rhombohedral sodium tantalate (R3c) by PBEsol → direction-averaged optical dielectric constant 5.274, directionally averaged long-wavelength refractive index 2.297, birefringence (n_e − n_o) 0.016
gold(I) bromide, isolated sheet by HSE06@PBE → ionization potential (IP) 5.67 eV
r-boron nitride (R3m), isolated sheet, 2 layers by r2SCAN (remark: doubtful) → ionization potential (IP) 5.98 eV
triclinic Al5InP2As3Sb (P1) by PBE → ΔH_f -0.42 eV atom⁻¹
tetragonal BaCu3Ga4 (P4/mmm), neutral Cu vacancy (8-fold site), 32-atom cell by PBE → near-Fermi-level density of states (DOS, window half-width ≈ 0.4 eV) 0.459 states/eV per atom
orthorhombic In2Ga2P3Sb (Cmm2), neutral In vacancy, 32-atom cell by PBEsol → mean outward displacement of first-shell atoms from the defect site -0.406 angstrom, largest host-atom relaxation distance 0.887 angstrom
monoclinic arsenic trisulfide (P2_1/c) by HSE06 → computed bandgap energy 2.37 eV; vs expt.: band gap = 2.6 eV (monoclinic)
ZrNi4Zn (F-43m), Nb substituting for Zr, 1 in 4 by PBEsol → a 6.660 angstrom, average distance from the impurity site to the 16 nearest atoms 2.765 angstrom, ΔV_atom/V_atom -1.085 %
tetragonal PbSnSSe (P4/mmm) by LDA → cell volume per atom 25.4 Å3/atom
hexagonal zirconium nitride (P6_3/mmc) by SCAN → near-Fermi-level density of states (DOS, window half-width ≈ 0.4 eV) 0.257 states/eV per atom
yttrium nitride, (001) surface slab, about 7 Å thick by HSE03 → computed bandgap energy 1.07 eV
monoclinic TiIrBr6 (C2/c) by vdW-DF-cx → magnetic moment per atom 0.12 μB per atom
Ga3AlN4 (Cm), (010) surface, 7.9 Å film by HSE06@PBE → conduction band minimum below the vacuum level 3.44 eV
monoclinic KH2N by PBE (remark: doubtful) → directional harmonic mean hole mass ⟨1/m_h*⟩⁻¹ 1.398 mₑ
Ti3AlN4 (P-43m) by PBEsol → crystal density 4.079 g/cm³, mean NN distance 1.935 angstrom, a 4.518 angstrom, mean bond length at the Ti site for 4-fold coordination 1.972 angstrom
MnNi2, (110) surface slab, about 8 Å thick by PBE → magnetic moment per atom 1.60 μB per atom
L10 CuNi, (110)-oriented surface, 12.2 Å film by MEAM (force field) → surface formation energy 1.57 J/m2
tetragonal Sr4As2O (I4/mmm), (100)-oriented surface, 4.9 Å film by PBE+D4 → ionization potential (IP) 2.68 eV
TiHf2NbC4 (P-1), N substituting for C (next to 3 Hf, 1 Nb and 2 Ti), 1 in 16 by r2SCAN → a 3.197 angstrom, b-axis length 5.533 angstrom, cell length c 5.537 angstrom, average distance from the impurity site to the 6 nearest atoms 2.275 angstrom, ΔV_atom/V_atom -0.338 %
orthorhombic antimony telluride (Pnma) by PBE+D3(BJ) → computed direct gap E_g,dir 0.432 eV
orthorhombic manganese arsenide (Pnma) by LDA → magnetic moment per atom 0.87 μB per atom; vs expt.: MnAs (NiAs type, P63/mmc): saturation moment per atom = 1.7 μB (0 K)
monoclinic MnZnBr4 (P2/m), isolated sheet, 1 layer by rev-vdW-DF2 → magnetic moment per atom 0.83 μB per atom
MgSiN2 (R3m), (11-20) surface, 7.7 Å film by HSE06@PBE → computed bandgap energy 2.79 eV; vs expt.: bulk MgSiN2 (wurtzite-type superstructure, orthorhombic, Pna21): band gap = 5.6 eV (powder, X-ray absorption and emission spectroscopy)
Y2HfB6 (R-3m) by PET-OMAD-S (machine-learned potential) → ΔH_f -0.75 eV atom⁻¹
monoclinic PbSi5C6 (Pm) by PBE+D3(BJ) → computed widest DOS gap near the Fermi level E_F 0.636 eV, computed E_gap (HOMO-LUMO) 0.636 eV
Rh3Co2Ni (R32) by WC (remark: doubtful: it includes the strain energy of another functional's geometry) → formation energy referenced to the P-6m2 phases of RhCo and RhNi -4.093 meV per atom
rhombohedral CoAg (R-3m), (11-20)-oriented surface, 6.8 Å film by PET-OMat-S (machine-learned potential) → surface formation energy 1.07 J/m2
Mg2Cd2HgS5 (R3m) by PBEsol → lowest zone-centre optic mode frequency (negative when imaginary) 24.04 cm-1
SiSn (P3m1), neutral Si vacancy (site 2 of 3), 24-atom cell, Si-rich by PET-OMat-S (machine-learned potential) → E_f 1.39 eV
1T-hafnium disulfide, isolated sheet, 1 layer by PBEsol → ionization potential (IP) 6.39 eV
monoclinic BaSrC4N4S4 (C2) by PBEsol → directional harmonic mean hole mass ⟨1/m_h*⟩⁻¹ 1.925 mₑ, G_VRH 10.84 GPa, polycrystalline Young's modulus (Hill) 27.89 GPa, highest Γ-point phonon frequency of the simulation cell 2076 cm-1, formation energy referenced to the C2/c phases of BaC2N2S2 and SrC2N2S2 1.421 meV per atom, Voigt-Reuss-Hill Poisson ratio ν_VRH 0.287
orthorhombic ordered Zr0.25Hf0.75O2 (Cmmm), (010)-oriented surface, 10.4 Å film by LDA → ionization potential (IP) 7.32 eV